Computed values

* Gd7LuO12 (I212121): r²SCAN band gap pressure coefficient 9.4 meV/GPa, calculated hydrostatic deformation potential of the gap (dE_g/dlnV) -1.36 eV, calculated direct band gap deformation potential ∂E_g,dir/∂ln V -1.84 eV, relative change in magnetic moment per unit volumetric strain, (dM/M)/(dV/V) 0.02, bulk modulus −V(∂P/∂V) 144 GPa
* γ-BiBO (P21/c): r²SCAN band gap pressure coefficient 33.4 meV/GPa, calculated hydrostatic deformation potential of the gap (dE_g/dlnV) -4.79 eV, bulk modulus −V(∂P/∂V) 143 GPa [measured: BiB3O6 (C2): bulk modulus = 38 GPa (high-pressure powder XRD)]